* La2(CN2)3 (space group No. 167): r2SCAN atomic volume 19.4 A^3/atom
* Al2WO6 (space group No. 149): r2SCAN+rVV10 atomic volume 9.5 A^3/atom
* Ca2AuAs (space group Fm-3m): r2SCAN atomic volume 23.6 A^3/atom
* ScNi4Au (space group No. 216): r2SCAN atomic volume 12.9 A^3/atom
* HfAs2Se2 (space group No. 166): r2SCAN+D4 atomic volume 24.9 A^3/atom
* K2BiScTe4 (space group No. 10): r2SCAN atomic volume 35.0 A^3/atom
* MgCdBr4 (space group R-3m): optB86b-vdW atomic volume 27.9 A^3/atom
* LiGaTiO4 (space group No. 74): r2SCAN atomic volume 9.9 A^3/atom
* ZrNiH4 (space group No. 88): r2SCAN+rVV10 atomic volume 7.8 A^3/atom
* Li2AuI3 (space group C222): r2SCAN+rVV10 atomic volume 32.7 A^3/atom
* LiSbTe2 (space group No. 166): r2SCAN+rVV10 atomic volume 28.2 A^3/atom
* BaB2P4 (space group C2): r2SCAN+rVV10 atomic volume 19.7 A^3/atom
* SrBrCl3 (space group No. 11), spin-restricted: r2SCAN+rVV10 atomic volume 30.5 A^3/atom
* Sc2TeO6 (scandium tellurate) (space group No. 162): HSE06 atomic volume 11.2 A^3/atom
* Ba2Nb2O7 (space group No. 36): r2SCAN atomic volume 15.0 A^3/atom
* TeO2 (tellurium(IV) oxide) (space group No. 113): r2SCAN+D4 atomic volume 17.1 A^3/atom; vs lab value: TeO2 (P41212): volume 14.66 Å³/atom (diffraction)
* Hg2WO4 (mercury(I) tungstate) (space group No. 15): r2SCAN atomic volume 16.4 A^3/atom
* Ti2NbMo2 (space group I4/mmm): r2SCAN atomic volume 16.5 A^3/atom
* TaBC2 (space group No. 166): r2SCAN atomic volume 11.7 A^3/atom
* Li2SnAs2 (space group No. 36): r2SCAN atomic volume 21.0 A^3/atom
* Mn3SeS2 (space group No. 44): r2SCAN+rVV10 atomic volume 22.1 A^3/atom
* Ti2InB2 (space group No. 187): r2SCAN atomic volume 13.0 A^3/atom
* KGeBrCl2 (space group No. 33): r2SCAN atomic volume 30.3 A^3/atom
* PtTeSe (space group P3m1): optB86b-vdW atomic volume 22.6 A^3/atom